DFT results

InAlN2 (P3m1) by PBEsol => hole eff. mass (directional harmonic avg.) 0.401 mₑ
GeSb2SeTe3 (Imm2, #44) by PET-OMAD-S (machine-learned potential) (remark: without LO-TO splitting) => highest optical phonon frequency at Γ 203 cm⁻¹
ilmenite NaSbO3 (R-3), -1.2% biaxial strain in the (0001) plane by PBE (remark: without LO-TO splitting) => highest optical phonon frequency at Γ 637 cm⁻¹
Pb2SnTiO6 (Fm-3m), at 6 GPa by r2SCAN => hole eff. mass (directional harmonic avg.) 0.547 mₑ
In3Ga2AlSb6 (Cm) by MACE-MPA-0 (machine-learned potential) => G_Hill 21.11 GPa, Hill Young's modulus E_H 54.79 GPa, ν (Hill average) 0.298, calculated Vickers hardness (empirical relation) 3.188 GPa, longitudinal sound velocity v_l (polycrystalline) 3.743 km/s, aggregate shear-wave velocity V_S 2.009 km/s
LiAlS2 (P3m1, #156), +3% equibiaxial strain in (0001) by PBEsol => softest optical mode frequency at q = 0 (negative if unstable) 91.85 cm⁻¹
InGa3Al2P6 (Cm, #8), +0.8% equibiaxial strain in (100) by PBE => theoretical band gap E_g 1.35 eV
Ti4PtZn (C2/m, #12), cell parameters taken from Zr4PtZn by PBE+rVV10L => DOS within ~0.2 eV of E_F 0.942 states/eV per atom
VCl3, 2D sheet, both in-plane lattice constants changed by +4.5% by PET-OMat-S (machine-learned potential) => strain energy per atom 18.96 meV/atom, average in-plane stress σ_2D (+ tensile, − compressive) 1.598 N/m
4H-SiC, +1.5% equibiaxial strain in (0001) by PET-OMat-S (machine-learned potential) (remark: without LO-TO splitting) => highest optical phonon frequency at Γ 883 cm⁻¹ [measured: unstrained SiC (3-layer polytype, F-43m): highest zone-centre phonon 795 cm⁻¹ (Raman)]
Ga6P5As (Cm) by GFN1-xTB (tight binding) => G_Hill 31.60 GPa, Hill Young's modulus E_H 80.10 GPa
ZnMn2Se4 (Fd-3m, #227), uniaxial strain ∥ [001]: +1.5% by PW91 => DOS within ~0.4 eV of E_F 0.410 states/eV per atom, spin polarization around the Fermi energy 62.07 %, maximum local spin moment 3.764 Bohr magnetons
WTi3N4 (P-3m1) by PET-OMAD-S (machine-learned potential) => elastic tensor component C44 156.2 GPa
Sr2ZrSnO6 (Pmm2, #25) by HSE06@PBE => theoretical band gap E_g 4.36 eV
HfZrGe2O8 (I-4, #82) by PBEsol => electron effective mass m* 0.77 mₑ
Na3AgFeO3 (Cc, #9) by r2SCAN => maximum local spin moment 3.550 Bohr magnetons
cubic ThO2, +1% equibiaxial strain in (001) by PBEsol+D3(BJ)-ATM => static dielectric constant κ 20.2 [measured: unstrained ThO2 (Fm-3m): static permittivity 18.9 (298 K, at 300 kHz)]
Pb2Si (Imm2, #44), under uniaxial strain of +1.5% in the [100] direction, other dimensions fixed by PBE => DOS within ~0.2 eV of E_F 0.225 states/eV per atom, strain energy per atom 1.118 meV/atom, σ (uniaxial, tension positive) 0.678 GPa
Pd2AuIn (Fm-3m, #225) by RPBE => DOS within ~0.2 eV of E_F 0.365 states/eV per atom, Fermi velocity averaged over the Fermi surface 9.310 10⁵ m/s
Cu (Fm-3m) by PBEsol => DOS within ~0.2 eV of E_F 0.297 states/eV per atom, Fermi velocity averaged over the Fermi surface 10.96 10⁵ m/s, G_Hill 58.65 GPa, Hill Young's modulus E_H 157.3 GPa, elastic tensor component C11 204.8 GPa, elastic tensor component C44 91.83 GPa [measured: shear modulus 46 GPa (298 K, annealed), Young's modulus 117 GPa (fcc), C11 168 GPa (fcc, single crystal), C44 75 GPa (from elastic measurements)]
Mo2S3Se (P3m1, #156) by PET-OMAD-S (machine-learned potential) (remark: doubtful: it includes the strain energy of another functional's geometry) => enthalpy of formation -0.91 eV/atom
chalcopyrite AgAlSe2 by LDA => V/N 23.8 Å3/atom [measured: volume 23.83 Å³/atom (diffraction)]
Ga2PN (P-4m2) by r2SCAN => V/N 15.4 Å3/atom
NiSi (P6_3/mmc, #194), input structure: wurtzite (B4) by BLYP => DOS within ~0.2 eV of E_F 0.571 states/eV per atom, Fermi velocity averaged over the Fermi surface 6.355 10⁵ m/s, total-energy difference E − E_P213 155.0 meV/atom